Calculated properties

Task: estimate the PBE+D3(BJ) result for lithium hydroxide (P4/nmm, no. 129).
Answer: static dielectric constant 7

Q: What does PBEsol give for dicesium trisulfide (Cmc21, no. 36) (on the lattice of Cs2Se3)?
A: The static dielectric constant is 8.

Task: estimate the PBEsol result for In2GaAlP4 (R3m, no. 160) (at 3 GPa) (remark: doubtful).
Answer: static dielectric constant 12

Q: What does PBEsol give for InAlO3 (P63/mmc) (at 3 GPa)?
A: The static dielectric constant is 10.

Q: What does PBE give for diamond (carbon) (+1.5% biaxial strain in the (111) plane)?
A: The static dielectric constant is 6.
As measured, unstrained C (diamond, Fd-3m) has a static permittivity of 5.7 (CVD).

Task: estimate the PBEsol result for A-lanthanum oxide (at 9 GPa).
Answer: static dielectric constant 21
As measured, La2O3 (P-3m1) at ambient pressure has a static permittivity of 30 (approximate value).

Task: estimate the PBE result for GaAl3P2As2 (Pmm2, no. 25).
Answer: static dielectric constant 12

Task: estimate the PBEsol result for cubic cesium cadmium chloride (Pm-3m, no. 221) (+3% biaxial strain in the (001) plane, other dimensions held).
Answer: static dielectric constant 17

Q: What does PBEsol give for ZrSiO4 (Cmmm)?
A: The static dielectric constant is 28.
In the lab, ZrSiO4 (phase not stated) shows a static permittivity of 11.5 (298 K).

Task: estimate the PBE result for scheelite-type CaMoO4 (I41/a).
Answer: static dielectric constant 12
Experimentally, it has a static permittivity of 10.79.

Q: What does PBE give for ScAlN2 (R3m, no. 160)?
A: The static dielectric constant is 11.

Task: estimate the PBEsol result for gamma-Ge3N4 (Fd-3m).
Answer: static dielectric constant 16
In the lab, Ge3N4 (amorphous) shows a static permittivity of 8 (CVD film).

Task: estimate the PBEsol result for defect chalcopyrite zinc indium selenide (+0.75% biaxial strain in the (001) plane) (remark: doubtful).
Answer: static dielectric constant 12

Q: What does r2SCAN give for cadmium sulfide (P63mc, no. 186)?
A: The static dielectric constant is 9.
Experiment gives CdS (wurtzite, P63mc) a static permittivity of 8.7 (298 K, clamped).

Task: estimate the PBE result for InGaAlP3 (Imm2) (-1% biaxial strain in the (001) plane).
Answer: static dielectric constant 13

Q: What does PBE+D3(BJ) give for In2SeS (Pm) (-2% uniaxial strain along [100]) (remark: doubtful)?
A: The static dielectric constant is 10.

Task: estimate the PBE result for CaPdCl6 (R-3, no. 148) (remark: doubtful).
Answer: static dielectric constant 9

Task: estimate the PBE result for AlLuO3 (P3m1, no. 156).
Answer: static dielectric constant 11
When AlLuO3 (hexagonal) is measured, the static permittivity is 10 (film, accumulation capacitance).

Q: What does PBE give for CdZn3S4 (P3m1, no. 156) (+1.6% uniaxial strain along [0001])?
A: The static dielectric constant is 10.

Task: estimate the PBEsol result for lanthanum aluminate (Imma, no. 74).
Answer: static dielectric constant 26
Measurements on LaAlO3 (perovskite) find a static permittivity of 24 (approximate).

Q: What does PBEsol give for cubic SrF2 (Fm-3m) (-0.75% biaxial strain in the (001) plane)?
A: The static dielectric constant is 7.
In experiments on unstrained SrF2 (Fm-3m), the static permittivity is 6.465 (300 K, capacitance at 1 kHz).

Task: estimate the PBEsol result for actinium chloride (P63/m, no. 176).
Answer: static dielectric constant 8

Task: estimate the PBEsol result for CdZnGe2O6 (R3).
Answer: static dielectric constant 15

Q: What does PBE give for Li2GeTeO6 (R3, no. 146) (on the lattice of Li2ZrTeO6) (remark: doubtful)?
A: The static dielectric constant is 26.

Q: What does PBEsol give for zincblende gallium nitride (F-43m, no. 216) (+2.4% biaxial strain in the (001) plane)?
A: The static dielectric constant is 11.
Experiment gives unstrained GaN (zincblende, F-43m) a static permittivity of 9.3.

Q: What does PBE give for MgZnO2 (P3m1, no. 156) (+1.5% biaxial strain in the (0001) plane)?
A: The static dielectric constant is 8.

Task: estimate the PBEsol result for zinc oxide (remark: doubtful).
Answer: static dielectric constant 11
Measurements on ZnO (P63mc) find a static permittivity of 8.8 (298 K).

Q: What does PBE give for γ-potassium nitrate (+1% uniaxial strain along [1-100])?
A: The static dielectric constant is 5.
As measured, unstrained KNO3 (Pnma) has a static permittivity of 4.99 (291 K, at 63 MHz, powder value converted to compact solid, high-frequency powder measurement).

Q: What does r2SCAN give for cubic rubidium hexafluorosilicate?
A: The static dielectric constant is 5.

Q: What does PBE+D3(BJ) give for CdI2-type hafnium disulfide (+1.5% biaxial strain in the (0001) plane)?
A: The static dielectric constant is 30.
Experiment gives unstrained HfS2 (CdI2 type, P-3m1) a static permittivity of 23.1 (in the basal plane, 298 K, infrared reflectance).

Q: What does PBE give for 6H-ZnS (P63mc) (-4.5% uniaxial strain along [0001])?
A: The static dielectric constant is 9.
As measured, unstrained ZnS (F-43m) has a static permittivity of 8.9 (300 K, oscillator fit to infrared reflectivity).

Q: What does PBE+D3(BJ) give for AlBNP (P-6m2, no. 187) (-2.4% biaxial strain in the (0001) plane, other dimensions held) (remark: doubtful)?
A: The static dielectric constant is 16.